formula & symmetry & theory & bulk modulus K [GPa] & experiment \\
\hline
T1-pentamolybdenum trisilicide & - & PBEsol & 258 & bulk modulus 242 GPa (single crystal, average of single-crystal elastic constants) \\
trigonal NiO$_{6}$SrTe & P312 & r2SCAN+rVV10 & 116 & - \\
Mn2O(PO4) & C2/c & r2SCAN+U & 137 & - \\
monoclinic HgI$_{3}$Na & C2/c & r2SCAN+rVV10 & 15 & - \\
monoclinic AuHgK & C2/m & r2SCAN & 30 & - \\
MgSc2Si2O8 & P21/c & r2SCAN & 117 & - \\
rhombohedral MgMnO$_{6}$Ti$_{2}$ & R3 & r2SCAN+U+rVV10 & 181 & - \\
tetragonal Al$_{4}$FeMn$_{3}$ & I4/mmm & r2SCAN & 104 & - \\